DFT results

With DFT (LDA), we obtain for trigonal GeSb4Te7 (under uniaxial strain of +0.5% in the [0001] direction) a volume of 30.0 Å³/atom. With LAK, we obtain for NaLiClBr (space group R3m) (P = 0.5 GPa) a volume of 20.9 Å³/atom. With DFT-r2SCAN, we obtain for ordered NiGe0.25Si0.75 (space group P21) (P = 10 GPa) a volume of 11.0 Å³/atom. Calculations on ordered Hf0.6Ti0.4N (space group I4/mmm) with LAK yield a volume of 11.1 Å³/atom. With DFT (LDA), we obtain for ordered Mo0.5W0.5S2 (space group P-6m2) (+2% isotropic strain within the (0001) plane) a volume of 17.5 Å³/atom. As measured, Ca2Ge (P63mc) has a volume of 31.39 Å³/atom (diffraction). Calculations on cubic Ca2Ge with DFT-PBEsol yield a volume of 30.0 Å³/atom. Experiment gives unstrained Sn (Fd-3m) a volume of 34.19 Å³/atom (diffraction). With MACE-MPA-0 (machine-learned potential), we obtain for alpha-Sn (-1% isotropic strain within the (001) plane) a volume of 35.5 Å³/atom. With PET-OMat-S (machine-learned potential), we obtain for LiVSe2 (space group R-3m) (P = 6 GPa) a volume of 16.8 Å³/atom. With revPBE, we obtain for Sc2Ru3Fe3C2 (space group P-4m2) a volume of 12.7 Å³/atom. With DFT-PBEsol, we obtain for HfTa2Nb2N5 (space group I4mm) a volume of 10.7 Å³/atom. With DFT-r2SCAN, we obtain for TaNbAsP (space group Imm2) (under uniaxial strain of -0.8% in the [010] direction) a volume of 16.6 Å³/atom. In the lab, MgTe (P63mc) shows a volume of 32.42 Å³/atom (diffraction). Calculations on wurtzite MgTe (space group P63mc) (started as wurtzite) with PET-OMat-S+D3(BJ) (machine-learned potential) yield a volume of 33.0 Å³/atom. With PET-OMAD-S (machine-learned potential), we obtain for Y2AgO4 (space group I4/mmm) a volume of 13.0 Å³/atom. With r2SCAN+D3(BJ)-ATM, we obtain for SnZrNb2S8 (space group P3m1) a volume of 21.3 Å³/atom. With DFT-r2SCAN, we obtain for zinc-blende HfC (space group F-43m) a volume of 15.8 Å³/atom. With SevenNet-l3i5+D3(BJ) (machine-learned potential), we obtain for Li2YBiS4 (space group C2/m) a volume of 20.0 Å³/atom. With DFT-PBE, we obtain for In2GaSb2P (space group Cm) a volume of 30.7 Å³/atom. Experiment gives Li13Sn5 (P-3m1) a volume of 18.20 Å³/atom (diffraction). With SevenNet-0 (machine-learned potential), we obtain for Li13Sn5 (space group P-3m1) a volume of 18.1 Å³/atom. With DFT-PBEsol, we obtain for ordered Zr0.5Ti0.5H2 (space group C2/m) a volume of 8.0 Å³/atom. Calculations on WSTe (space group P-6m2) (P = 3 GPa) with optB88-vdW yield a volume of 21.2 Å³/atom. With DFT-PBEsol, we obtain for Ba3HfSn2O9 (space group P4/mmm) (under uniaxial strain of -0.5% in the [110] direction) a volume of 14.1 Å³/atom. With DFT-PBEsol, we obtain for TiSn3O8 (space group Cmmm) a volume of 11.8 Å³/atom. With DFT (LDA), we obtain for ScInAlN3 (space group C2/m) (-1.2% isotropic strain within the (100) plane) a volume of 10.5 Å³/atom. With PET-MAD-S 1.6 (machine-learned potential), we obtain for TaNb2TiN4 (space group R3m) a volume of 10.5 Å³/atom.